Computed values

GFN1-xTB (tight binding) run on zinc-blende GaAs in F-43m, +3% biaxial strain in the (001) plane (remark: without LO-TO splitting) finished: top zone-centre optical mode = 203 1/cm [lab value: unstrained GaAs (F-43m): highest zone-centre phonon 267.5 cm⁻¹ (zone-centre TO phonon)]
PET-OMat-S (machine-learned potential) run on MoVP2 in P3m1 (remark: without LO-TO splitting) finished: top zone-centre optical mode = 450 1/cm
LDA run on AgAl3 in P4/mmm (remark: without LO-TO splitting) finished: top zone-centre optical mode = 292 1/cm
MACE-MPA-0 (machine-learned potential) run on AlAgPd2Li4 in R-3m (remark: without LO-TO splitting) finished: top zone-centre optical mode = 422 1/cm
LDA run on γ-GaSe in R3m, +2.4% biaxial strain in the (0001) plane (remark: without LO-TO splitting) finished: top zone-centre optical mode = 307 1/cm [lab value: unstrained GaSe (γ, R3m): highest zone-centre phonon 307.4 cm⁻¹ (single crystal, 298 K, A1 mode, Raman scattering)]
PET-MAD-S 1.6 (machine-learned potential) run on Zr2SiN4 in I-42d (remark: without LO-TO splitting) finished: top zone-centre optical mode = 839 1/cm
optB88-vdW run on wurtzite MgS (remark: without LO-TO splitting) finished: top zone-centre optical mode = 337 1/cm [lab value: MgS (Fm-3m): highest zone-centre phonon 240 cm⁻¹ (infrared spectroscopy)]
r2SCAN run on CsCl-type HgLi in Pm-3m, +1.5% uniaxial deformation along [110] (remark: without LO-TO splitting) finished: top zone-centre optical mode = 266 1/cm
SevenNet-l3i5 (machine-learned potential) run on BaAlPO3F2 in P-62c (remark: doubtful: it relaxed to a cell whose proportions differ from the given one's by over 8%; without LO-TO splitting) finished: top zone-centre optical mode = 789 1/cm
MACE-MPA-0+D3(BJ) (machine-learned potential) run on GaBN2 in Pmm2 (remark: without LO-TO splitting) finished: top zone-centre optical mode = 1197 1/cm
PBEsol run on cubic ZrN, +2.25% uniaxial deformation along [001] (remark: without LO-TO splitting) finished: top zone-centre optical mode = 508 1/cm
PBE run on CuBr in P6_3mc, in the CuCl lattice (remark: without LO-TO splitting) finished: top zone-centre optical mode = 229 1/cm [lab value: unstrained CuBr (F-43m): highest zone-centre phonon 138 cm⁻¹ (single crystal, 80 K, Raman)]
PET-OMAD-S (machine-learned potential) run on MoWGe2Si2 in Cm (remark: without LO-TO splitting) finished: top zone-centre optical mode = 365 1/cm
PET-MAD-S 1.6+D3(BJ) (machine-learned potential) run on Ga3InSb4 in P3m1 (remark: without LO-TO splitting) finished: top zone-centre optical mode = 222 1/cm
PET-MAD-S 1.6 (machine-learned potential) run on KRbAs2F12 in P-1 (remark: without LO-TO splitting) finished: top zone-centre optical mode = 730 1/cm
PBE+D3 run on wurtzite CdSe in P6_3mc, +3% axial strain along [0001] at fixed cross-section (remark: without LO-TO splitting) finished: top zone-centre optical mode = 173 1/cm
MACE-MPA-0 (machine-learned potential) run on B2 RuHf in Pm-3m, (110)-plane biaxial strain: -1% (remark: without LO-TO splitting) finished: top zone-centre optical mode = 156 1/cm
Stillinger-Weber (force field) run on HgCdSe2 in P3m1, +1.5% axial strain along [1-100] at fixed cross-section (remark: without LO-TO splitting) finished: top zone-centre optical mode = 246 1/cm
SevenNet-l3i5 (machine-learned potential) run on Li3SbTe3S in R3m (remark: without LO-TO splitting) finished: top zone-centre optical mode = 378 1/cm
r2SCAN run on BiCl3, two-dimensional structure (remark: without LO-TO splitting) finished: top zone-centre optical mode = 252 1/cm
PBEsol run on cubic perovskite TaAgO3, (001)-plane biaxial strain: -3%, cell clamped out of plane (remark: without LO-TO splitting) finished: top zone-centre optical mode = 705 1/cm
PET-OMAD-S (machine-learned potential) run on TaTi7SiC3 in Cm (remark: without LO-TO splitting) finished: top zone-centre optical mode = 677 1/cm
SevenNet-0 (machine-learned potential) run on YKF4 in R-3m, +3% [0001]/[1-100] shear strain (remark: without LO-TO splitting) finished: top zone-centre optical mode = 427 1/cm
SevenNet-l3i5+D3(BJ) (machine-learned potential) run on LuScO2Br2 in P4mm, -3.6% biaxial strain in the (001) plane (remark: without LO-TO splitting) finished: top zone-centre optical mode = 606 1/cm
PET-OMat-S (machine-learned potential) run on AlTlSSe in R3m, (0001)-plane biaxial strain: +1.5% (remark: without LO-TO splitting) finished: top zone-centre optical mode = 337 1/cm
rev-vdW-DF2 run on hexagonal BN, -0.8% uniaxial deformation along [11-20] (remark: without LO-TO splitting) finished: top zone-centre optical mode = 1368 1/cm [lab value: unstrained BN (hexagonal, AA' stacking, P63/mmc): highest zone-centre phonon 1367 cm⁻¹ (infrared spectroscopy)]
MACE-MPA-0 (machine-learned potential) run on Zr2SiGe in Pmmm (remark: without LO-TO splitting) finished: top zone-centre optical mode = 304 1/cm
PBEsol run on FeSbI in Pmn2_1 (remark: without LO-TO splitting) finished: top zone-centre optical mode = 264 1/cm
PBE run on galena (PbS) in Fm-3m, (001)-plane biaxial strain: -1.5% (remark: doubtful; without LO-TO splitting) finished: top zone-centre optical mode = 82 1/cm [lab value: unstrained PbS (Fm-3m): highest zone-centre phonon 65.04 cm⁻¹ (300 K, zone-centre TO phonon)]
r2SCAN+rVV10 run on GaIn3Te2Se2 in P3m1 (remark: without LO-TO splitting) finished: top zone-centre optical mode = 251 1/cm
PBEsol run on TiSSe, sheet (remark: without LO-TO splitting) finished: top zone-centre optical mode = 371 1/cm
PBEsol run on TlSr in Pm-3m (remark: without LO-TO splitting) finished: top zone-centre optical mode = 92 1/cm